Calculated properties

Calculations on KNaSrSn in F-43m with PET-MAD-S 1.6 (machine-learned potential) yield a shear modulus (Hill average) of 9.22 GPa, a Young's modulus (Hill average) of 23.87 GPa, an elastic constant C11 of 29.25 GPa, an elastic constant C12 of 14.44 GPa, an elastic constant C44 of 10.68 GPa and a Poisson's ratio (Hill average) of 0.295.
With HSE06, we obtain for rhombohedral BiFeO3 in R3c a calculated band gap of 3.5 eV.
Calculations on ordered ZnGeP1.5Sb0.5 in C2 with SCAN yield a calculated smallest direct gap of 0.904 eV.
Calculations on ordered Zn0.25Hg0.75Se in Cm with r2SCAN yield a volume of 28 Å³ per atom.
With r2SCAN, we obtain for MnCd3O4 in Pmmm (on the lattice of MgCd3O4) a density of states within about 0.2 eV of the Fermi level of 0.109 states/eV per atom, a spin polarisation near the Fermi level of 89.57 % and a largest spin moment on one atom of 4.390 μB.
With LAK, we obtain for B3 magnesium selenide a calculated band gap of 3.7 eV. Measurements on it find a band gap of 4.0 eV (zincblende).
With M06-SX, we obtain for In5P4Sb in Imm2 a calculated smallest direct gap of 0.697 eV.
With PBEsol, we obtain for Mg2ScZrAu2Cu2 in P-4m2 a resistivity at 300 K of 31 μΩ cm.
Calculations on ordered AuAlS0.5Te0.5Se in C2 with PBEsol yield an energy of formation of -0.4 eV per atom.
With HSE06, we obtain for ordered SnS0.5Te1.5 in P-3m1 a density of states within about 0.4 eV of the Fermi level of 0.427 states/eV per atom.
With PBEsol, we obtain for Ag2CuAl3 in Cmmm (same cell size and shape as Ru2CuAl3) a density of states within about 0.2 eV of the Fermi level of 0.283 states/eV per atom.
With r2SCAN, we obtain for GaAs in P42/mnm a calculated smallest direct gap of 0.994 eV. In the lab, GaAs (sphalerite, F-43m) shows a band gap of 1.43 eV (at Γ).
With HSE06, we obtain for SnPbGe4 in Imm2 (strained +6.75% in shear between [010] and [100]) a density of states within about 0.2 eV of the Fermi level of 0.104 states/eV per atom, an energy relative to the unstrained cell of 9.360 meV/atom and a shear stress of 1.599 GPa.
With r2SCAN, we obtain for ordered Mg0.4Cd0.6Se in R-3m a calculated smallest direct gap of 0.915 eV.
Calculations on AgGa2PSe2 in I-4m2 with PBEsol yield a lowest optical phonon at the zone centre (negative if imaginary) of 32.42 cm⁻¹, a mean lattice thermal conductivity at 300 K of 2.181 W/(m K), a lattice thermal conductivity across the c axis at 300 K of 2.798 W/(m K) and a mean lattice thermal conductivity at 300 K with a single isotope of each element of 2.200 W/(m K).
With r2SCAN, we obtain for ZnP2 in Pna21 (remark: doubtful) a hole mass (harmonic mean over directions) of 0.411 m_e. When ZnP2 (P21/c) is measured, the hole mass is 4.27 m_e (along a, exciton reflectivity and transmission spectra).
Calculations on ordered Ta1.5Nb0.5Re in P4/mmm with LDA yield a volume of 16 Å³ per atom.
With PBEsol, we obtain for GeSnO3 in R-3 an elastic constant C33 of 15.25 GPa, an elastic constant C44 of 1.92 GPa and a Poisson's ratio (Hill average) of 0.293.
With r2SCAN, we obtain for Ag2CdSiS4 in I-42m an energy of formation of -0.6 eV per atom.
Calculations on Zr2V3Cr in R-3m with r2SCAN yield a lowest optical phonon at the zone centre (negative if imaginary) of 164.2 cm⁻¹.
Calculations on BaGaSi in P-6m2 with r2SCAN yield a volume of 27 Å³ per atom.
Calculations on RbNaZnS2 in C2/c (on the lattice of CsNaZnS2) with PBEsol (remark: without LO-TO splitting) yield a top optical phonon of 317 cm⁻¹.
With SevenNet-l3i5 (machine-learned potential), we obtain for Lu3ScSe3O4 in Amm2 (remark: without LO-TO splitting) a top optical phonon of 499 cm⁻¹.
Calculations on Ca6ZrSe8 in Fm-3m (-1.5% biaxial strain in the (001) plane) with HSE06 (remark: without LO-TO splitting) yield a top optical phonon of 270 cm⁻¹.